Computed values

- AsBaLuO₆Sr (space group F-43m): DFT-PBEsol B_0 159 GPa
- Lu6AlGaN2 (space group Fm-3m): DFT-PBEsol B_0 107 GPa
- BaZn2Al3 (space group P6/mmm): DFT-PBEsol B_0 60 GPa
- BGa₃P₄ (space group P-4m2): GFN1-xTB (tight binding) B_0 84 GPa
- Y4Hf3ZrBi4 (space group C2/m): DFT-PBEsol B_0 82 GPa
- WN (space group Pm-3m): DFT (r2SCAN) B_0 374 GPa [measured: WN (P-6m2): bulk modulus = 383 GPa]
- In4AlP2Sb3 (space group R3m): BEEF-vdW B_0 43 GPa
- CSi₉ (space group I-4): PET-OMAD-S (machine-learned potential) B_0 105 GPa
- Cu₂NiTa (space group P4/mmm): HISS B_0 186 GPa
- GeHf2SiSb2 (space group P-4m2): PET-OMat-S (machine-learned potential) B_0 102 GPa
- TiTaHfAl5 (space group P4/mmm): hybrid DFT (HSE06) B_0 124 GPa
- Mo₃Ta₄ (space group R-3m): MACE-MPA-0 (machine-learned potential) B_0 264 GPa
- ordered Zr₀.₇₅Hf₀.₂₅N (space group Pmm2): DFT-PBEsol B_0 268 GPa
- ordered Ta₁.₅Nb₀.₅Ru₃ (space group Amm2): DFT-PBEsol B_0 255 GPa
- GaIrRuTi (space group F-43m): DFT-PBEsol B_0 251 GPa
- Ge₂Se₆Sn (space group C2/m): rVV10 B_0 36 GPa
- TiAuGa (space group F-43m): DFT (r2SCAN) B_0 132 GPa
- AgCa₂Se₄Y (space group P2/m): SevenNet-l3i5 (machine-learned potential) B_0 53 GPa
- ordered CdS₀.₂₅Se₀.₂₅Te₀.₅ (space group I-42m): DFT-PBEsol B_0 48 GPa
- CdCuLa₂Si₂ (space group P-6m2): hybrid DFT (HSE06) B_0 74 GPa
- ordered HgS₀.₇₅Se₀.₂₅ (space group I4/mmm): hybrid DFT (HSE06) B_0 76 GPa
- ordered Hg₀.₇₅Zn₀.₂₅Se₀.₂₅Te₀.₇₅ (space group Cm): MACE-MPA-0 (machine-learned potential) B_0 37 GPa
- O₆Pd₂Zr (space group P-31m): SevenNet-l3i5 (machine-learned potential) B_0 188 GPa
- SrCaOTe (space group P63mc): DFT-PBEsol B_0 43 GPa